zinc chloride, 2D sheet
functional: DFT-PBEsol
remark: without LO-TO splitting
top optical phonon: 278 cm⁻¹

calcium tin titanium oxide Ca2SnTiO6 [P4/mmm, no. 123]
functional: DFT-PBE
remark: without LO-TO splitting
top optical phonon: 789 cm⁻¹

ThCr2Si2-type Pd2LaAs2, ε_biax = -2% in the (001) plane
functional: DFT-PBE
remark: without LO-TO splitting
top optical phonon: 221 cm⁻¹

LiAu2 [P-3m1]
functional: SevenNet-l3i5 (machine-learned potential)
remark: without LO-TO splitting
top optical phonon: 422 cm⁻¹

rock-salt barium sulfide, under uniaxial strain of +2% in the [001] direction, other dimensions fixed
functional: DFT-PBEsol
remark: without LO-TO splitting
top optical phonon: 149 cm⁻¹
experiment: unstrained BaS (Fm-3m): highest zone-centre phonon 150 cm⁻¹ (infrared reflection TO mode)

scandium gallium aluminum nitride Sc3GaAlN5 [R3m, no. 160], constrained to the Sc3InAlN5 lattice
functional: DFT-PBE
remark: without LO-TO splitting
top optical phonon: 642 cm⁻¹

ZrCu2Au [Fm-3m]
functional: DFT-PBE
remark: without LO-TO splitting
top optical phonon: 209 cm⁻¹

zinc-blende GaP [F-43m]
functional: PBE+D3(BJ)
remark: without LO-TO splitting
top optical phonon: 367 cm⁻¹
experiment: highest zone-centre phonon 364.8 cm⁻¹ (far-infrared ellipsometry)

indium nitride
functional: DFT (LDA)
remark: without LO-TO splitting
top optical phonon: 582 cm⁻¹
experiment: InN (F-43m): highest zone-centre phonon 457 cm⁻¹ (film, Raman scattering)

thorianite (thorium dioxide)
functional: DFT-PBEsol
remark: without LO-TO splitting
top optical phonon: 451 cm⁻¹
experiment: highest zone-centre phonon 465.7 cm⁻¹ (Raman)

Nb-W-Co compound NbWCo6 [P-6m2, no. 187]
functional: MACE-MPA-0 (machine-learned potential)
remark: without LO-TO splitting
top optical phonon: 265 cm⁻¹

zinc oxide [P4/nmm, no. 129]
functional: DFT (LDA)
remark: doubtful: it relaxed to a cell whose proportions differ from the given one's by over 8%; without LO-TO splitting
top optical phonon: 578 cm⁻¹
experiment: ZnO (P63mc): highest zone-centre phonon 551.7 cm⁻¹ (single crystal, 10 K, inelastic neutron scattering)

Al3SbAs2 [P3m1]
functional: PET-OMAD-S (machine-learned potential)
remark: without LO-TO splitting
top optical phonon: 354 cm⁻¹

Al-Cu compound AlCu [P4/mmm, no. 123]
functional: PBE+D3
remark: without LO-TO splitting
top optical phonon: 277 cm⁻¹

Al5Sb4As [R3m]
functional: SevenNet-l3i5 (machine-learned potential)
remark: without LO-TO splitting
top optical phonon: 317 cm⁻¹

calcium titanium sulfide [P4mm, no. 99]
functional: SevenNet-0 (machine-learned potential)
remark: without LO-TO splitting
top optical phonon: 480 cm⁻¹

gadolinium nickel silicide GdNi2Si3 [P6/mmm, no. 191]
functional: PET-OMat-S (machine-learned potential)
remark: without LO-TO splitting
top optical phonon: 441 cm⁻¹

MgGeN2 [R3m], +1.6% biaxial strain in the (0001) plane
functional: DFT-PBEsol
remark: without LO-TO splitting
top optical phonon: 804 cm⁻¹

B20 CoGe [P213], at 15 GPa
functional: DFT-PBE
remark: without LO-TO splitting
top optical phonon: 321 cm⁻¹

TaSi5C6 [P3m1, no. 156]
functional: GFN1-xTB (tight binding)
remark: without LO-TO splitting
top optical phonon: 813 cm⁻¹

carbon, 2D sheet, uniaxially strained in-plane by -2%, normal to a shortest lattice vector
functional: DFT-PBE
remark: doubtful: the k-mesh, or the interpolation on it, may be too coarse; without LO-TO splitting
top optical phonon: 1637 cm⁻¹

Co-Ni-Ru compound CoNi2Ru [P3m1, no. 156]
functional: MACE-MPA-0 (machine-learned potential)
remark: without LO-TO splitting
top optical phonon: 253 cm⁻¹

magnesium copper oxide Mg2CuO3 [P-3m1, no. 164]
functional: MACE-MPA-0 (machine-learned potential)
remark: without LO-TO splitting
top optical phonon: 513 cm⁻¹

NbHfCN [P3m1, no. 156]
functional: PET-OMAD-S (machine-learned potential)
remark: without LO-TO splitting
top optical phonon: 657 cm⁻¹